| Crystal | Symmetry | Case | lab value | Theory | Remark | Result |
|---|---|---|---|---|---|---|
| Sn2Ge3Se2Te3 | Cm | +3% (001) biaxial strain, out-of-plane dimension fixed | - | DFT-PBEsol | doubtful: the gap is so narrow that the bands may be crossed or inverted | computed smallest direct gap 0.202 eV |
| rhombohedral BaTiO3 | - | +1.6% (10-10) biaxial strain, out-of-plane dimension fixed | unstrained BaTiO3 (perovskite, P4mm): band gap 3.3 eV (approximate) | DFT-HSE06 | - | computed band gap 4.23 eV |
| Cu2NiSn | Amm2 | +2.4% uniaxial strain along [010], other dimensions held | - | DFT-PBEsol | - | density of states within about 0.2 eV of the Fermi level 0.460 states/eV per atom; energy relative to the unstrained cell 4.135 meV/atom; uniaxial stress, positive in tension 4.178 GPa |
| Cd8SSeTe6 | Pmm2 | +0.5% biaxial strain in the (100) plane | - | PET-OMAD-S (machine-learned potential) | - | energy relative to the unstrained cell 0.313 meV/atom; mean in-plane stress, positive in tension 0.327 GPa |
| Ga2AlAs3 | P3m1 | - | - | DFT-r2SCAN | - | volume 22.8 Å³ per atom |
| MoSeS | P-3m1 | biaxial ε_∥ = +1.2%, (0001) plane | - | PBE+D3(BJ) | - | computed smallest direct gap 1.466 eV |
| AlCu | P4/mmm | - | - | PET-OMAD-S (machine-learned potential) | doubtful: it relaxed to a cell whose proportions differ from the given one's by over 8%; without LO-TO splitting | top optical phonon 263 cm⁻¹ |
| Fe2PtNi5 | Pmmm | biaxial ε_∥ = -2%, (001) plane | - | DFT-PBE | - | net moment 1.17 μB per atom |
| Na2TaNbO6 | R3 | biaxial ε_∥ = -3%, (0001) plane | - | DFT-r2SCAN | - | energy relative to the unstrained cell 18.41 meV/atom; mean in-plane stress, positive in tension -8.615 GPa |
| Er7DyFeTl3 | P63mc | - | - | DFT-PBE | - | energy of formation -0.25 eV per atom |
| BiTaC2 | P3m1 | - | - | DFT (LDA) | - | density of states within about 0.4 eV of the Fermi level 0.339 states/eV per atom |
| WAsSe4 | I4_1/a | - | - | PET-OMAD-S (machine-learned potential) | without LO-TO splitting | top optical phonon 227 cm⁻¹ |
| In2S3 | R-3m | - | In2S3 (R-3c): volume 21.83 Å³/atom (diffraction) | r2SCAN+rVV10 | - | volume 22.4 Å³ per atom |
| Ba2Cu3O4Cl2 | I4/mmm | - | volume 19.10 Å³/atom (diffraction) | DFT (LDA) | - | volume 18.1 Å³ per atom |
| cubic perovskite PbSnO3 | - | - | PbSnO3 (phase not stated): density 8.1 g/cm³ | DFT-PBE | - | density 8.820 g/cm³; mean distance to the nearest neighbour 2.236 Å; lattice constant a 4.129 Å; mean distance from the Sn site to its 6 nearest neighbours 2.064 Å |
| Mn6SnO8 | Immm | - | - | DFT-r2SCAN | - | largest spin moment on one atom 4.370 μB |
| ordered Ge0.75Si0.25 | C2/m | - | - | DFT-PBEsol | - | energy of formation 0.02 eV per atom |
| ordered Ge0.25Si0.75O2 | C2 | - | - | optB88-vdW | - | volume 13.9 Å³ per atom |
| ordered Sn0.2Si0.8C | P3m1 | +1.5% (11-20) biaxial strain, out-of-plane dimension fixed | - | SCAN | - | computed smallest direct gap 2.514 eV |
| ZrMoTe4 | P-6m2 | +1.5% biaxial strain in the (0001) plane | - | rev-vdW-DF2 | - | strain normal to the (0001) plane -0.956 % |
| Al5Co2MnPtNi | Pm | - | - | DFT-PBEsol | - | net moment 0.10 μB per atom |
| AgGaOS | Pmm2 | biaxial ε_∥ = -1.2%, (010) plane | - | PW91 | - | volume 17.7 Å³ per atom |
| SrCoSn2O6 | C2/c | - | - | DFT-r2SCAN | - | largest spin moment on one atom 2.680 μB |
| Cd2Sc2AlGaO8 | Pm | - | - | MACE-MPA-0 (machine-learned potential) | - | shear modulus (Hill average) 40.45 GPa; Young's modulus (Hill average) 110.9 GPa; Poisson's ratio (Hill average) 0.371; longitudinal speed of sound in a polycrystal 6.198 km/s; transverse speed of sound in a polycrystal 2.804 km/s; elastic Debye temperature 406.3 K |